Calculated properties

With rSCAN, we obtain for orthorhombic CuAg (space group Pmma, no. 51) a density of states within about 0.2 eV of the Fermi level of 0.319 states/eV per atom. With SCAN, we obtain for Sr2Au6In (space group Fm-3m) (remark: doubtful) a density of states within about 0.2 eV of the Fermi level of 0.219 states/eV per atom. With DFT-PBEsol, we obtain for cubic MgHf3N4 (space group Pm-3m, no. 221) a Poisson's ratio (Hill average) of 0.209, a longitudinal speed of sound in a polycrystal of 6.651 km/s, a transverse speed of sound in a polycrystal of 4.034 km/s and an elastic Debye temperature of 594.2 K. With DFT-PBEsol, we obtain for orthorhombic BaNiO2 (space group Cmcm, no. 63) (remark: doubtful) an electron effective mass of 1.53 m_e. Calculations on La8Sb3As2S3 (space group C2/m) (+1% uniaxial strain along [001]) with PET-OMat-S (machine-learned potential) yield a volume of 30.4 Å³/atom. With DFT-PBEsol, we obtain for chalcopyrite AgAlSe2 a volume of 24.1 Å³/atom. Experiment gives AgAlSe2 (I-42d) a volume of 23.83 Å³/atom (diffraction). Calculations on trigonal AgCu2Al3 (space group P-3m1, no. 164) with DFT (r2SCAN) yield a density of states within about 0.2 eV of the Fermi level of 0.314 states/eV per atom. With DFT-PBEsol, we obtain for rhombohedral YNi4InAl2 (space group R-3m, no. 166) a formation energy of -0.40 eV/atom. With DFT (r2SCAN), we obtain for tetragonal ZrNiPdSi2 (space group I-4m2, no. 119) a density of states within about 0.2 eV of the Fermi level of 0.558 states/eV per atom, a shear modulus (Hill average) of 74.35 GPa, a Young's modulus (Hill average) of 195.7 GPa, an elastic constant C11 of 243.0 GPa, an elastic constant C12 of 125.0 GPa and an elastic constant C13 of 144.9 GPa. Calculations on hexagonal FeCo7 (space group P-6m2, no. 187) with AM05 yield a magnetic moment of 1.65 μB/atom. With DFT-PBEsol, we obtain for monoclinic Co4PdPt3 (space group Cm, no. 8) (shear strain of +0.75% between the [100] and [010] directions) a magnetic moment of 1.12 μB/atom. Calculations on tetragonal Na2ZnSiSe4 (space group I-4, no. 82) with hybrid DFT (HSE06) yield a volume of 26.0 Å³/atom.